Simulation summary

crystal & symmetry & system & functional & remark & result & measured \\
\hline
CuTi & Amm2, #38 & -1% [100] uniaxial strain & PBEsol & - & electronic density of states near the Fermi level (within about 0.2 eV) 1.036 states/eV per atom & - \\
Heusler MnRh₂Sn & Fm-3m, #225 & - & PW91 & - & electronic density of states near the Fermi level (within about 0.2 eV) 0.499 states/eV per atom; mean magnitude of the group velocity on the Fermi surface 4.201 10⁵ m/s; spin polarization around the Fermi energy 10.21 %; largest local spin magnetic moment μ_spin 3.707 μ_B & - \\
Co5Ge2Si3 & C2/m & -1.5% biaxial strain in the (001) plane & PBEsol & - & electronic density of states near the Fermi level (within about 0.2 eV) 0.594 states/eV per atom; spin polarization around the Fermi energy -8.04 %; largest local spin magnetic moment μ_spin 0.538 μ_B; ΔE vs. the undeformed cell 2.552 meV/atom; direction-averaged in-plane stress σip (positive for tension) -2.208 GPa & - \\
N₂WZr & Imm2, #44 & - & PBE & doubtful & electronic density of states near the Fermi level (within about 0.2 eV) 0.040 states/eV per atom & - \\
CoFe₂Pd & P4/mmm, #123 & - & revTPSS & - & electronic density of states near the Fermi level (within about 0.2 eV) 0.594 states/eV per atom; mean magnitude of the group velocity on the Fermi surface 3.812 10⁵ m/s; spin polarization around the Fermi energy -51.46 %; largest local spin magnetic moment μ_spin 2.933 μ_B & - \\
rock-salt niobium carbide & Fm-3m, #225 & - & rSCAN & - & electronic density of states near the Fermi level (within about 0.2 eV) 0.361 states/eV per atom; mean magnitude of the group velocity on the Fermi surface 8.275 10⁵ m/s & - \\
Bi₂LaLi & P4/nmm, #129 & - & rSCAN & doubtful & electronic density of states near the Fermi level (within about 0.2 eV) 0.215 states/eV per atom & - \\
MoNbS₃Se & P3m1, #156 & uniaxially strained by +1% along [1-100], zero transverse strain & PBE+D3(BJ) & - & electronic density of states near the Fermi level (within about 0.2 eV) 0.457 states/eV per atom; ΔE vs. the undeformed cell 0.917 meV/atom; stress along the uniaxial loading direction (positive for tension) 1.893 GPa & - \\
CLi₆S & P-6m2, #187 & (0001)-plane biaxial strain: +3%, cell clamped out of plane & PBE & - & electronic density of states near the Fermi level (within about 0.2 eV) 0.096 states/eV per atom; ΔE vs. the undeformed cell 7.038 meV/atom; direction-averaged in-plane stress σip (positive for tension) 3.010 GPa & - \\
Al₃CuPtRh₃ & P4mm, #99 & - & r²SCAN & - & electronic density of states near the Fermi level (within about 0.2 eV) 0.224 states/eV per atom & - \\
TaSn3Se8 & - & sheet, +2% biaxial strain in its plane & r²SCAN & doubtful & electronic density of states near the Fermi level (within about 0.2 eV) 0.247 states/eV per atom & - \\
Co₅Cu₃ & Pmm2, #25 & - & PBE & - & electronic density of states near the Fermi level (within about 0.2 eV) 0.931 states/eV per atom; spin polarization around the Fermi energy -63.23 %; largest local spin magnetic moment μ_spin 1.652 μ_B & - \\
S₃SeW₂ & P3m1, #156 & - & vdW-DF-cx & - & electronic density of states near the Fermi level (within about 0.2 eV) 0.320 states/eV per atom & - \\
AuCoSn₈ & C222, #21 & - & r²SCAN & - & electronic density of states near the Fermi level (within about 0.2 eV) 0.356 states/eV per atom & - \\
C₂Ge₂HfSi₃ & Amm2, #38 & - & PBE & - & electronic density of states near the Fermi level (within about 0.2 eV) 0.213 states/eV per atom & - \\
rock-salt lanthanum bismuthide & - & - & PBE+D4 & - & electronic density of states near the Fermi level (within about 0.2 eV) 0.157 states/eV per atom; mean magnitude of the group velocity on the Fermi surface 6.326 10⁵ m/s; arithmetic mean of the Voigt and Reuss shear moduli 29.21 GPa; Young's modulus (Voigt–Reuss–Hill average) 73.95 GPa; elastic stiffness constant C11 134.9 GPa; elastic stiffness constant C12 11.54 GPa & - \\
CrSe₂Te₂V & P-6m2, #187 & - & PBE & - & electronic density of states near the Fermi level (within about 0.2 eV) 0.848 states/eV per atom; spin polarization around the Fermi energy -16.90 %; largest local spin magnetic moment μ_spin 1.642 μ_B & - \\
Mn₂SbSe₅V & - & nanosheet & PBEsol & - & electronic density of states near the Fermi level (within about 0.2 eV) 0.524 states/eV per atom; spin polarization around the Fermi energy 56.76 %; largest local spin magnetic moment μ_spin 4.123 μ_B & - \\
CSi₄ & Cm, #8 & - & PBE & - & electronic density of states near the Fermi level (within about 0.2 eV) 0.074 states/eV per atom & - \\
beta-manganese dioxide & - & +2% [001] uniaxial strain & PBEsol & - & electronic density of states near the Fermi level (within about 0.2 eV) 0.230 states/eV per atom; largest local spin magnetic moment μ_spin 2.462 μ_B; stress along the uniaxial loading direction (positive for tension) 7.066 GPa & unstrained MnO2 (P42/mnm): ordered moment 2.34 μB (for Mn) \\
In2Te2S & R-3m & - & PBE+D3(BJ) & - & electronic density of states near the Fermi level (within about 0.2 eV) 0.367 states/eV per atom & - \\
C₆La & Pm-3m, #221 & in the unit cell of LaB₆ & r²SCAN+rVV10 & doubtful & electronic density of states near the Fermi level (within about 0.2 eV) 0.366 states/eV per atom & - \\
Hf2S & P63/mmc & -2.4% biaxial strain in the (0001) plane, other dimensions held & PBEsol & - & electronic density of states near the Fermi level (within about 0.2 eV) 0.429 states/eV per atom; ΔE vs. the undeformed cell 22.61 meV/atom; direction-averaged in-plane stress σip (positive for tension) -8.195 GPa & - \\
CuMgSe₂ & R3m, #160 & uniaxially strained by +2% along [0001], zero transverse strain & r²SCAN & - & electronic density of states near the Fermi level (within about 0.2 eV) 0.583 states/eV per atom; mean magnitude of the group velocity on the Fermi surface 3.496 10⁵ m/s & - \\
1T-SSeTi & P3m1, #156 & - & LDA & - & electronic density of states near the Fermi level (within about 0.2 eV) 0.252 states/eV per atom; mean magnitude of the group velocity on the Fermi surface 3.560 10⁵ m/s & - \\
Ru4Co3 & R-3m & - & PBEsol & - & electronic density of states near the Fermi level (within about 0.2 eV) 1.388 states/eV per atom; spin polarization around the Fermi energy -2.65 %; largest local spin magnetic moment μ_spin 0.918 μ_B & - \\
HfSi₄Ti₃ & Pm, #6 & - & PBE & - & electronic density of states near the Fermi level (within about 0.2 eV) 0.300 states/eV per atom & - \\
BaCaGe₂Zn₂ & P-6m2, #187 & - & PBE & - & electronic density of states near the Fermi level (within about 0.2 eV) 0.371 states/eV per atom; arithmetic mean of the Voigt and Reuss shear moduli 28.55 GPa; Young's modulus (Voigt–Reuss–Hill average) 69.99 GPa; elastic stiffness constant C11 100.7 GPa; elastic stiffness constant C12 30.36 GPa; elastic stiffness constant C13 16.64 GPa & - \\
LaMnSi₂ & Cmcm, #63 & (010)-plane biaxial strain: +1% & PBEsol & - & electronic density of states near the Fermi level (within about 0.2 eV) 0.478 states/eV per atom; spin polarization around the Fermi energy -23.86 %; largest local spin magnetic moment μ_spin 1.743 μ_B; ΔE vs. the undeformed cell 2.618 meV/atom; direction-averaged in-plane stress σip (positive for tension) 2.209 GPa & unstrained LaMnSi2 (TbFeSi2 type, Cmcm): ordered moment 2.07 μB (for Mn, neutron diffraction) \\
Nb₂Ti₇ & P-6m2, #187 & +1.6% [0001] uniaxial strain & LDA & - & electronic density of states near the Fermi level (within about 0.2 eV) 1.318 states/eV per atom & - \\
Ag₃Mg & I4/mmm, #139 & - & LDA & - & electronic density of states near the Fermi level (within about 0.2 eV) 0.275 states/eV per atom; mean magnitude of the group velocity on the Fermi surface 12.80 10⁵ m/s & - \\
Ge₃Si₃Sn₂ & Cm, #8 & -0.5% [100] uniaxial strain & PBE & - & electronic density of states near the Fermi level (within about 0.2 eV) 0.036 states/eV per atom; ΔE vs. the undeformed cell 0.263 meV/atom; stress along the uniaxial loading direction (positive for tension) -0.592 GPa & - \\